crystal  symmetry  system  functional  remark  result  experimental value
beta-Si3N4  P63/m  vacancy of N next to interstitial H  hybrid DFT (HSE06)  the host may rearrange around v_N–H_i(0)  E_bind (Fermi level in the middle of the gap, positive = bound) 2.62 eV; E_bind (neutral pair from neutral constituents, positive = bound) 3.70 eV  -
Zr6FeTe2  P-62m  (11-20) surface, ending in Zr over 2 Zr and, on the other side, ending in Zr over 2 Zr and FeTe2  DFT (r2SCAN)  -  mean specific surface energy 1.32 J m⁻²; isotropic part of the mean tensile surface stress 0.2 N/m  -
wurtzite GaN  P63mc  In on Ga's site next to Sn on Ga's site  DFT (r2SCAN)  -  minimum computed energy of the pair at 4.5 Å relative to the pair at its shortest separation (total charge +1) -0.04 eV  -
Sr₂YTaO₆  #87  (001)-oriented surface, outermost layer YTaO₄, subsurface O, from the bulk band edges  DFT (r2SCAN)  -  ionisation energy 5.39 eV  -
Ag₂HgSnSe₄  #31  dilute C_Se  r2SCAN+rVV10  -  solution energy E_sol at solute saturation 4.11 eV; volume change ΔV -32.3 Å³ per solute atom  -
ordered Hf₀.₅Zr₀.₅O₂  #7  Sr_Hf–Sr_Hf, an ordered alloy  DFT (r2SCAN)  Sr_Hf–Sr_Hf(-4) can rearrange into a lower defect  metastable (-3/-4) charge transition level above the VBM 0.88 eV  -
BaCu₂SiSe₄  #154  -  DFT (r2SCAN)  -  calculated band gap Eg 1.56 eV  band gap = 2.62 eV (powder)
LaRhSi₂  #63  neutral V_La, La-rich  DFT (r2SCAN)  -  formation energy 4.90 eV  -
CaZnSbF  P4/nmm  (101) surface, ending in Sb over ZnF  DFT (r2SCAN)  -  E_surf 0.54 J m⁻²  -
Rb₂SiF₆  #225  (111)-oriented surface, outermost layer Rb, subsurface 3 F  DFT (r2SCAN)  -  change in distance of the outermost Rb atoms from the slab midplane on relaxation -0.10 Å  -
TeO2  C2  (100) surface, ending in O over Te  DFT (r2SCAN)  -  E_surf 0.35 J m⁻²  -
Rb2ThF6  P-62m  F vacancy, site 3g at 0.67 0 0.5, in the growth that favours it most  r2SCAN with HSE06 band edges  further charges may be stable  energy of defect formation with the Fermi level at the gap centre -1.90 eV  -
CuAl₃P₂Se₂  #115  Si_Al, site 1d at 0 0 0.5  r2SCAN with HSE06 band edges  further charges may be stable  number of singly occupied orbitals in the +1 charge state 0.00; number of singly occupied orbitals in the 0 charge state 1  -
HfMn₂  #194  (0001)-oriented surface, outermost layer a half-occupied layer of Mn, subsurface Hf  DFT (r2SCAN)  -  work function 3.33 eV  -
LaC₆N₉  #63  (021)-oriented surface, outermost layer N, subsurface 2 C, 2 N, N and 2 C  DFT (r2SCAN)  -  E_surf 0.11 J m⁻²  -
ErBi₂O₄Cl  #123  (001)-oriented surface, outermost layer a half-occupied layer of Cl, subsurface Bi, from the bulk band edges  hybrid DFT (HSE06)  4f levels left out  conduction band minimum below the vacuum level 4.91 eV  -
BaSi  #63  (110)-oriented surface, outermost layer Ba, subsurface Si  DFT (r2SCAN)  -  change in distance of the outermost Ba atoms from the slab midplane on relaxation 0.03 Å  -
monoclinic HfO2  P21/c  C on O's site next to Mg on Hf's site  hybrid DFT (HSE06)  the host may rearrange around C_O–Mg_Hf(+4); C_O–Mg_Hf(+4) may not be converged  net spin moment at charge +4 0 Bohr magnetons  -
YSbSe3  P21/m  Sn on Sb's site, in the growth that favours it most  r2SCAN+rVV10 with HSE06 band edges  -  formation energy at the VBM for charge state +1 0.32 eV; formation energy at the VBM for charge state 0 0.44 eV; formation energy at the VBM for charge state -1 0.76 eV  -
YSc₂InO  #123  (101)-oriented surface, outermost layer a half-occupied layer of ScInO, subsurface YSc  DFT (r2SCAN)  -  E_surf 1.21 J m⁻²  -
G-type La₂Si₂O₇  -  (001)-oriented surface, outermost layer 2 O, subsurface La and SiO  DFT (r2SCAN)  -  E_surf 1.41 J m⁻²  -
Ag₂SeF₆  #136  V_Ag  hybrid DFT (HSE06)  further charges may be stable; By its imaginary polar vibration the perfect crystal would distort at 0 K, and these numbers are for the undistorted form  (0/-1) charge transition level above the VBM 1.48 eV; (0/-1) charge transition level below the CBM 2.69 eV  -
BaGa4  I4/mmm  (101) surface, ending in Ba over Ga  DFT (r2SCAN)  -  work function 1.91 eV  -
YRh₄ZnIn₂  #123  (101)-oriented surface, outermost layer a half-occupied layer of YZn, subsurface Rh  DFT (r2SCAN)  -  azimuthally averaged tensile surface stress 1.1 N/m  -